compound; space group; case; experiment; theory; result
Lu2ScAlO6; P4/mmm; -; -; PBEsol; B0 196 GPa
cubic PdSe2; -; +3% biaxial strain in the (010) plane; unstrained PdSe2 (layered pentagonal, Pbca): band gap = 0.5 eV (optical transmission and reflection); rev-vdW-DF2; calculated band gap 0.00 eV
Fe2CoNi; P4/mmm; -2.25% uniaxial strain along [100], other dimensions held; -; rev-vdW-DF2; "electronic DOS g(EF) 1.262 states/eV per atom; average Fermi velocity 2.692 10⁵ m/s; spin polarization near the Fermi level -12.04 %; largest single-site spin moment (m_max) 2.346 Bohr magnetons"
cubic LaAlO3; -; at 6 GPa; LaAlO3 (perovskite, R-3c) at ambient pressure: band gap = 5.6 eV; PBE; calculated Eg^dir 3.678 eV
NbSi4C5; P3m1; -; -; PET-MAD-S 1.6 (machine-learned potential); lowest optical phonon frequency at Γ (imaginary shown as negative) 101.3 cm-1
InB5P6; Amm2; -; -; r2SCAN+rVV10; ΔEf 0.21 eV per atom
CaCoNiSb2; I-4m2; -; -; AM05; "DOS near EF (about ±0.2 eV) 0.852 states/eV per atom; spin polarization near the Fermi level -27.54 %; largest single-site spin moment (m_max) 0.498 Bohr magnetons"
PtS2; -; two-dimensional crystal; -; LDA; electron affinity χ 4.76 eV
ZrSnSi2O8; Immm; -; -; CHGNet 0.3.0 (machine-learned potential); mean atomic volume 10.4 A^3/atom
Nb4CN3; P3m1; -; -; PET-MAD-S 1.6 (machine-learned potential); mean atomic volume 13.5 A^3/atom
Al4Sb3Bi; P-4m2; -; -; WC; calculated band gap 0.70 eV
EuZrGeO5; P-1; -; -; PBE+U; mean atomic volume 14.6 A^3/atom
Co2Ni2SiGe; P3m1; -; -; PET-OMat-S (machine-learned potential); B0 198 GPa
Na2Cu4S3; C2/m; -1.2% biaxial strain in the (010) plane; -; r²SCAN; "strain energy 1.409 meV per atom; average in-plane stress (tensile positive) -1.220 GPa"
ordered AlAs0.5Sb0.5; P3m1; +1.5% uniaxial strain along [1-100]; -; PBE; "strain energy 1.617 meV per atom; applied uniaxial stress (σ > 0 for tension) 1.305 GPa"
Ca3Mg3Gd2; R-3m; -; -; PET-OMat-S (machine-learned potential); lowest optical phonon frequency at Γ (imaginary shown as negative) 36.63 cm-1